When a neutral vacancy on the tellurium sublattice (site 2 of 5) in ordered Mg0.4Cd0.6Te (Cm, No. 8) (30-atom cell) is calculated with GW (G0W0 from PBEsol), the theoretical largest energy gap near the Fermi level is 2.275 eV and the theoretical gap between the highest occupied and lowest unoccupied levels is 2.275 eV. Experiment gives Mg0.4Cd0.6Te (alloy, F-43m) a band gap of 2.35 eV (film, 5 K).

When PtNi3 (I4/mmm) is calculated with PBEsol+DMFT, the long-time d-shell moment in the paramagnet (maximum over sites) is 0.333 Bohr magnetons, the largest instantaneous d-shell magnetic moment is 1.057 Bohr magnetons and the ratio of the quasiparticle effective mass to the band mass is 2.015.

When a sulfur substitutional on selenium in a sheet of ClSbSe (1 in 10) is calculated with r²SCAN (remark: doubtful: it includes the strain energy of another functional's geometry), the substitution energy E_sub is 0.0 eV.

When AuBa2P (R3m, No. 160) is calculated with SevenNet-0 (machine-learned potential), the K0 is 22 GPa.

When the (101) surface of Sc3PdGa2 (P4/mmm) (6.3 Å film) is calculated with HSE06, the electronic DOS in a window of about ±0.2 eV centered on the Fermi energy is 0.577 states/eV per atom.

When Ti8C4NO3 (R-3m) is calculated with SevenNet-l3i5 (machine-learned potential), the Hill-averaged shear modulus GH is 109.2 GPa, the isotropic Young's modulus in the Voigt–Reuss–Hill (VRH) scheme is 279.9 GPa, the C11 is 369.9 GPa, the C12 is 151.5 GPa, the C13 is 130.1 GPa and the C33 is 360.8 GPa.

We ran HSE06 on a neutral vacancy on the yttrium sublattice (site 2 of 4) in BiC4Y8 (C2/m, No. 12) (26-atom cell) and found that its electronic DOS in a window of about ±0.4 eV centered on the Fermi energy is 0.459 states/eV per atom.

When the (1 0 1) facet of N2TeU2 (I4/mmm, No. 139) (11.0 Å film) is calculated with r²SCAN, the E_vac − EF is 2.3 eV.

When the (0 0 1) facet of clinopyroxene FeGe2NaO6 (10.5 Å film) is calculated with r²SCAN (remark: not the ground state), the electron affinity (EA) is 6.3 eV.

We ran HSE06 on neutral carbon in an interstitial position in La6PtS2Se3 (P-1, No. 2) (36-atom cell, from the pure elements) (remark: doubtful: it includes the strain energy of another functional's geometry) and found that its energy of formation is 2.1 eV.

When the neutral uranium self-interstitial in GaRhU (P-62m, No. 189) (27-atom cell, from the pure elements) is calculated with r²SCAN (remark: doubtful: it includes the strain energy of another functional's geometry), the energy of formation is 3.6 eV.

When the (100) surface of NbWMo2 (Immm) (11.1 Å film) is calculated with HSE06, the theoretical band-gap energy is 0.0 eV.

When the (010) surface of Cd2HgS3 (Cmc21) (7.2 Å film) is calculated with vdW-DF2, the VBM depth below vacuum is 6.0 eV.

When Ag3Ca2Sc (P4/mmm, No. 123) is calculated with WC+SOC, the electronic DOS in a window of about ±0.4 eV centered on the Fermi energy is 0.746 states/eV per atom.

We ran PBEsol on ScZnSn (Pnma) and found that its volume is 20 Å^3/atom.

We ran PBEsol on CoCuIn3 (P3m1, No. 156) and found that its C33 is 208.9 GPa, its C44 is 51.32 GPa, its Poisson's ratio (Voigt–Reuss–Hill average) is 0.294, its polycrystalline longitudinal sound velocity is 4.381 km/s, its shear sound speed (polycrystalline) is 2.365 km/s and its ΘD (elastic) is 301.1 K.

When the (3 1 1) facet of Mn3Pt (Pm-3m, No. 221) (4.3 Å film) is calculated with PBEsol+DMFT, the long-time d-shell moment in the paramagnet (maximum over sites) is 3.721 Bohr magnetons and the largest instantaneous d-shell magnetic moment is 3.847 Bohr magnetons.

When the (0001) facet of Mo6Nb (R-3m, No. 166) (6.4 Å film) is calculated with LDA, the electronic DOS in a window of about ±0.2 eV centered on the Fermi energy is 1.039 states/eV per atom.

When CuO4Ru (P21/c, No. 14) is calculated with PBEsol (remark: without LO-TO splitting), the ω_max(Γ) is 737 cm-1.

We ran PBEsol on NaSrLaF6 (P3) and found that its theoretical largest energy gap near the Fermi level is 6.674 eV and its theoretical gap between the highest occupied and lowest unoccupied levels is 6.674 eV.

We ran r2SCAN+rVV10 on a neutral vacancy on the copper sublattice (12-fold site) in Cu5Mg (P6/mmm, No. 191) (36-atom cell) and found that its electronic DOS in a window of about ±0.4 eV centered on the Fermi energy is 0.325 states/eV per atom.

When the (1 0 0) facet of Ag3CsSe2 (C2/m, No. 12) (15.2 Å film) is calculated with HSE06, the theoretical band-gap energy is 0.9 eV.

We ran r2SCAN+rVV10 on CoHfSi (P4/nmm, No. 129) and found that its electronic DOS in a window of about ±0.2 eV centered on the Fermi energy is 0.641 states/eV per atom.

We ran MACE-MPA-0 (machine-learned potential) on the (1 1 0) facet of MoTa (Pmmm, No. 47) (11.7 Å film) and found that its surface energy is 3.1 J/m².